rock-salt BaS by vdW-DF-cx → cell volume per atom 31.9 Å³ per atom; vs experiment: volume = 32.58 Å³/atom (diffraction)
tetragonal NaInTe2 in I4/mcm by rVV10 → formation enthalpy -0.56 eV/atom
trigonal Cs3Bi2I6Cl3 in P-3m1 by HSE06, corrected for spin-orbit coupling → calculated band gap Eg 2.05 eV; vs experiment: optical gap = 2.07 eV
La2MgTiO6 in P21/c by vdW-DF-cx → formation enthalpy -3.43 eV/atom